Calculated properties

CaFe2O4-type In₂O₄Sr by revTPSS → lattice constant a 9.854 Å, lattice constant b 3.292 Å, lattice constant c 11.551 Å [measured: a = 9.809, b = 3.265, c = 11.449 Å (diffraction, on the paper's own axes)]
Hg₃Te₄Tl₂ (space group C2/c) by vdW-DF3-opt2 → lattice constant a 12.724 Å, lattice constant b 7.509 Å, lattice constant c 13.779 Å, cell angle β 118.02 degrees